Calculated properties

| Compound | Symmetry | System | Method | Remark | Result | observed |
|---|---|---|---|---|---|---|
| Co2Pt4AuCu | P4mm | - | r²SCAN | - | density of states within about 0.4 eV of the Fermi level 0.764 states/eV per atom; spin polarisation near the Fermi level -44.11 %; largest spin moment on one atom 2.164 μB | - |
| Fr2CuF6 | Fm-3m, #225 | neutral O_{i} center, 36-site supercell | PBEsol | doubtful: the cells may differ in a second way, such as a distortion that only some of them made, so their differences needn't come from the stated change | density of states within about 0.4 eV of the Fermi level 0.320 states/eV per atom | - |
| MgLa2Sn8 | Cmmm, #65 | - | r2SCAN-L | - | density of states within about 0.4 eV of the Fermi level 0.542 states/eV per atom | - |
| Sc8C3O | R-3m | Zr substituting for Sc (next to 3 C), 1 in 16 | OFR2 | - | density of states within about 0.4 eV of the Fermi level 0.645 states/eV per atom | - |
| Ti4GaSiC2 | P-6m2, #187 | - | PBEsol | - | density of states within about 0.4 eV of the Fermi level 0.371 states/eV per atom | - |
| Nb12PtSn3 | Pmmm, #47 | - | r²SCAN | - | density of states within about 0.4 eV of the Fermi level 0.975 states/eV per atom | - |
| IrInO4 | P2/c, #13 | neutral In_{Ir} center, 24-site supercell | vdW-DF2 | - | density of states within about 0.4 eV of the Fermi level 0.589 states/eV per atom | - |
| Ni5GaAs | P4/mmm | - | HSE06 | - | density of states within about 0.4 eV of the Fermi level 0.161 states/eV per atom | - |
| Zr7P4 | P-1, #2 | S_{P} center (site 4 of 4), 1/16 substitution | WC | - | density of states within about 0.4 eV of the Fermi level 0.679 states/eV per atom | - |
| rock-salt indium monotelluride | - | Ca_{In} center, 1/16 substitution | PBEsol | - | density of states within about 0.4 eV of the Fermi level 0.427 states/eV per atom | - |
| L10 NiFe | P4/mmm, #123 | Si_{Fe} center, 1/16 substitution | PBEsol | - | density of states within about 0.4 eV of the Fermi level 0.798 states/eV per atom; spin polarisation near the Fermi level -27.64 %; net spin moment of the cell 47.2 μB; largest spin moment on one atom 2.579 μB | - |
| GeSi7C7Sn | R3m | As substituting for C (site 4 of 7), 14.3% As | GFN1-xTB (tight binding) | - | density of states within about 0.4 eV of the Fermi level 0.191 states/eV per atom | - |
| NbPd9Al2 | P4/mmm, #123 | neutral Va_{Nb} center, 48-site supercell | r²SCAN | doubtful: the cells may differ in a second way, such as a distortion that only some of them made, so their differences needn't come from the stated change | density of states within about 0.4 eV of the Fermi level 0.523 states/eV per atom | - |
| TaPd9Zn2 | P4/mmm, #123 | - | r²SCAN | - | density of states within about 0.4 eV of the Fermi level 0.677 states/eV per atom | - |
| WNiGe | Pnma, #62 | - | PBEsol | - | density of states within about 0.4 eV of the Fermi level 0.493 states/eV per atom | - |
| SrMgAl3 | I-4m2, #119 | neutral Al_{i} center, 45-site supercell | r2SCAN-L | - | density of states within about 0.4 eV of the Fermi level 0.314 states/eV per atom | - |
| NbMoCr2C2 | P4mm, #99 | neutral H_{i} center, 24-site supercell | r2SCAN+rVV10 | - | density of states within about 0.4 eV of the Fermi level 0.612 states/eV per atom | - |
| Mg2TiPd9 | P4/mmm | - | r2SCAN+SOC | - | density of states within about 0.4 eV of the Fermi level 0.795 states/eV per atom | - |
| Ta2TiC2Si | I4mm | neutral Ti vacancy, 30-atom cell | HSE12s | - | density of states within about 0.4 eV of the Fermi level 0.338 states/eV per atom | - |
| rock-salt scandium monosulfide | - | Nb_{Sc} center, 1/16 substitution | optB88-vdW | - | density of states within about 0.4 eV of the Fermi level 0.605 states/eV per atom | - |
| ferrite (iron) | - | - | LDA | - | density of states within about 0.4 eV of the Fermi level 1.012 states/eV per atom; spin polarisation near the Fermi level 27.46 %; largest spin moment on one atom 2.171 μB | ordered moment = 2.2 μB (for Fe, neutron scattering) |
| osbornite (titanium nitride) | - | Ga_{Ti} center, 1/16 substitution | r²SCAN | - | density of states within about 0.4 eV of the Fermi level 0.375 states/eV per atom | - |
| SrRh2P2 | I4/mmm | - | v2-sregTM | - | density of states within about 0.4 eV of the Fermi level 0.657 states/eV per atom | - |
| Ca3RhZn3 | P-1, #2 | neutral Va_{Ca} center (7-fold site), 28-site supercell | SG4 | - | density of states within about 0.4 eV of the Fermi level 0.546 states/eV per atom | - |